Q: What does HSE06 give for Fe4OF7 in P21?
A: The magnitude of the largest Fe magnetic moment within atomic spheres is 3.85 μB and the magnitude of the largest O magnetic moment within atomic spheres is 0.20 μB.

Q: What does HSE06 give for Pb3VBr2Cl6 in C2/m?
A: The magnitude of the largest V magnetic moment within atomic spheres is 2.51 μB.

Task: estimate the HSE06 result for Cr3O8 in Pnnm.
Answer: magnitude of the largest Cr magnetic moment within atomic spheres 1.67 μB

Q: What does HSE06 give for Rb3AgMg2Br9 in P-3m1?
A: The magnitude of the largest Ag magnetic moment within atomic spheres is 0.26 μB.

Q: What does HSE06 give for SrZnF5 in C2/c?
A: The magnitude of the largest Zn magnetic moment within atomic spheres is 0.34 μB and the magnitude of the largest F magnetic moment within atomic spheres is 0.20 μB.

Q: What does HSE06 give for RbRa4F10 in I4/mmm?
A: The magnitude of the largest F magnetic moment within atomic spheres is 0.20 μB.

Task: estimate the HSE06 result for PbFe2F8 in I-42m.
Answer: magnitude of the largest Fe magnetic moment within atomic spheres 4.06 μB and magnitude of the largest F magnetic moment within atomic spheres 0.12 μB

Task: estimate the HSE06 result for Ca2CrWO6 in P-1.
Answer: magnitude of the largest Cr magnetic moment within atomic spheres 2.37 μB and magnitude of the largest W magnetic moment within atomic spheres 0.40 μB
Experimentally, Ca2CrWO6 (P21/c) has an ordered moment of -0.22 μB (powder, for W, XMCD sum rules).